crystal, symmetry, case, method, volume [Å³ per atom], measured
tetragonal ordered Ta0.625Nb0.375, "P4/mmm, #123", -, PBEsol, 17.6, -
Ti3B2O, C2/m, -, SevenNet-0 (machine-learned potential), 11.0, -
Sr2Ti3O8, C2/m, -, MACE-MPA-0 (machine-learned potential), 13.6, -
tetragonal ordered Sn0.625Si0.375, "P-4m2, #115", -, r²SCAN, 28.9, -
cubic LiNa2F4, "Fd-3m, #227", -, PBEsol, 13.1, -
monoclinic In3PbBi, "P2_1/m, #11", -, mBEEF, 28.7, -
Ba2AlTaO6, Fm-3m, -, r²SCAN, 12.7, -
tetragonal Sr2Lu2O5, "P4/mmm, #123", -, HISS+SOC, 15.9, -
orthorhombic PdSiSe, "Pca2_1, #29", -, PBEsol, 17.4, -
orthorhombic Zr2MnIr2NiAl2, "Fmm2, #42", -, r²SCAN, 14.9, -
trigonal silicon diselenide, "P-3m1, #164", biaxially strained by +2.25% in the (0001) plane, r2SCAN+rVV10, 22.4, unstrained SiSe2 (Ibam): volume = 28.28 Å³/atom (diffraction)
hexagonal Cs3Cl2Br, "P-6m2, #187", uniaxial strain ε = +0.8% along [0001], PBEsol, 42.6, -
rhombohedral BaB2HfO6, "R-3, #148", -, mBEEF, 13.1, "BaB2HfO6 (R3c): volume = 13.00 Å³/atom (295 K, diffraction)"
tetragonal Pt4Ni, "I4/mmm, #139", -, PET-OMat-S (machine-learned potential), 14.7, -
tetragonal La2P, "I4/mmm, #139", -, MACE-MPA-0 (machine-learned potential), 26.8, -
NiAs-type IrSn, "P6_3/mmc, #194", P = 6 GPa, LDA, 18.4, IrSn (P63/mmc) at ambient pressure: volume = 19.05 Å³/atom (diffraction)
trigonal Pb4ZnSe4Te, "P3m1, #156", -, PET-OMAD-S (machine-learned potential), 28.9, -
trigonal Pb3H4Br2, "P-3m1, #164", -, PBEsol, 21.1, -
AuCu3, I4/mmm, +1.5% uniaxial strain along [001], PBEsol, 12.8, unstrained AuCu3 (Pm-3m): volume = 13.08 Å³/atom (diffraction)
orthorhombic KAlZr2O6, "Pmmm, #47", -, r²SCAN, 14.4, -
C6H6AlIO2, P-1, at 1 GPa, rVV10, 11.5, -
tetragonal CsNaVF2Br4, "I-4m2, #119", -, PBEsol, 28.3, -
L10 NbIr, -, biaxially strained by -2.4% in the (100) plane, PET-MAD-S 1.6 (machine-learned potential), 15.6, unstrained NbIr (P4/mmm): volume = 15.65 Å³/atom (diffraction)
monoclinic HfTi2Se6, "C2/m, #12", -, r²SCAN, 24.3, -